Calculated properties

| Crystal | Symmetry | System | Method | Remark | Result | experiment |
|---|---|---|---|---|---|---|
| Ca6AsP2I3 | C2/m, no. 12 | - | PET-OMAD-S (machine-learned potential) | - | compression modulus 32 GPa | - |
| Ti2NbMoN4 | Cmmm, no. 65 | - | r2SCAN | - | ΔEf -1.29 eV atom⁻¹ | - |
| zinc-blende GaAs | - | uniaxially strained by -1.2% along [110] | r2SCAN | - | cell volume per atom 22.6 Å³ per atom | unstrained GaAs (F-43m): volume = 22.59 Å³/atom (diffraction) |
| NiAs-type SnCu | - | -1.2% isotropic strain within the (0001) plane | PBEsol | - | ε⊥ (normal to the (0001) plane) 0.750 % | - |
| LaIn3 | Pm-3m | - | PBEsol | - | VRH Poisson's ratio 0.263; longitudinal wave speed cL in a polycrystal 3.658 km/s; transverse wave speed cT in a polycrystalline solid 2.075 km/s; ΘD (elastic) 231.8 K | Debye temperature = 168.5 K (calorimetric, from lattice specific heat above 20 K) |
| V | Im-3m | +1% uniaxial strain along [001] | PBEsol | - | ρλ perpendicular to the c-axis 3.376 10⁻¹⁶ Ω m²; ρ × λ parallel to the c axis 3.425 10⁻¹⁶ Ω m²; strain energy 0.549 meV per atom; uniaxial tensile stress (negative in compression) 1.575 GPa | - |
| AgCuSn2 | P3m1, no. 156 | - | PBEsol | - | lowest zone-centre optic mode frequency (negative when imaginary) 32.00 cm⁻¹ | - |
| Cu | Fm-3m | - | LDA | - | DOS within ~0.2 eV of EF 0.291 states/eV per atom; mean Fermi velocity ⟨vF⟩ 10.98 10⁵ m/s | - |
| rock-salt SrO | - | 3 GPa | PBEsol | - | VRH Poisson's ratio 0.253; longitudinal wave speed cL in a polycrystal 6.049 km/s; transverse wave speed cT in a polycrystalline solid 3.478 km/s; ΘD (elastic) 452.4 K | SrO (Fm-3m) at ambient pressure: Poisson's ratio = 0.235 (isotropic average of measured elastic constants); SrO (rock salt, Fm-3m) at ambient pressure: longitudinal speed of sound = 5.771 km/s (single crystal, 298 K, Hill average from single-crystal constants, ultrasonic pulse), transverse speed of sound = 3.423 km/s (single crystal, 298 K, Hill average from single-crystal constants, ultrasonic pulse), Debye temperature = 437.8 K (298 K, from elastic constants, Hill average of single-crystal elastic constants, ultrasonic pulse) |
| stishovite (SiO2) | - | 4 GPa | GW (G₀W₀@PBEsol) | - | theoretical band gap 8.49 eV | SiO2 (P42/mnm) at ambient pressure: optical gap = 8.75 eV (single crystal, 290 K, optical absorption threshold) |
| ZnSe | Fm-3m | - | PET-OMAD-S (machine-learned potential) | - | ΘD (elastic) 299.8 K | ZnSe (F-43m): Debye temperature = 270 K (calorimetric, T to 0 limit, from fit to heat capacity data) |
| Zr2Ga | I4/mcm, no. 140 | - | r2SCAN | - | ρ × λ parallel to the c axis 9.084 10⁻¹⁶ Ω m² | - |
| CuAu-ordered Ga0.5Al0.5N | P-4m2, no. 115 | (001) biaxial strain, ε∥ = +1%, ε⊥ = 0 | r2SCAN+rVV10 | - | strain energy 2.946 meV per atom; average in-plane normal stress (+ tensile, − compressive) 4.416 GPa | - |
| zinc-blende BP | - | 2 GPa | GFN1-xTB (tight binding) | - | mh* (harmonic average over directions) 0.239 mₑ | - |
| L12 AuPd3 | Pm-3m, no. 221 | - | PET-OMAD-S (machine-learned potential) | without LO-TO splitting | top zone-centre optical mode 209 cm⁻¹ | - |
| HfTiSi2 | P4/mmm | - | PBEsol | - | phonon contribution to the basal-plane electrical resistivity at room temperature 56.90 micro-ohm cm; phonon-limited resistivity along the c axis at room temperature 53.21 micro-ohm cm; EPC constant λ 0.301; electronic mean free path at room temperature 8.445 nm | - |
| NiAs-type PtSb | P63/mmc | - | PBEsol+SOC | - | theoretical band gap 0.00 eV | band gap = 0 eV (B8_1, a metal, no gap) |
| NbMoSiC | P-6m2, no. 187 | - | SevenNet-0 (machine-learned potential) | - | stiffness matrix element C44 89.05 GPa; VRH Poisson's ratio 0.389; longitudinal wave speed cL in a polycrystal 6.628 km/s; transverse wave speed cT in a polycrystalline solid 2.830 km/s; ΘD (elastic) 399.4 K | - |
| CaZn2O3 | I4/mmm, no. 139 | - | r2SCAN | - | mh* (harmonic average over directions) 0.982 mₑ | - |
| cristobalite-type BPO4 | I-4 | +1.5% biaxial strain in the (001) plane, other dimensions held | PBEsol | doubtful | mh* (harmonic average over directions) 3.693 mₑ | - |
| Na2Te | Fm-3m | - | PBEsol | without LO-TO splitting | top zone-centre optical mode 156 cm⁻¹ | - |
| ScTi3N4 | Pm-3m, no. 221 | - | PBEsol | - | ΔEf -1.97 eV atom⁻¹ | - |
| AlBN2 | R3m, no. 160 | - | PBEsol | - | compression modulus 253 GPa | - |
| WNbMo2 | P2/m, no. 10 | - | PBEsol | - | DOS within ~0.2 eV of EF 0.462 states/eV per atom; mean Fermi velocity ⟨vF⟩ 7.531 10⁵ m/s; Hill-averaged shear modulus GH 117.7 GPa; Hill-averaged Young's modulus 307.7 GPa; direction-averaged Drude plasma frequency 7.368 eV; (ρλ)_avg over directions 8.446 10⁻¹⁶ Ω m² | - |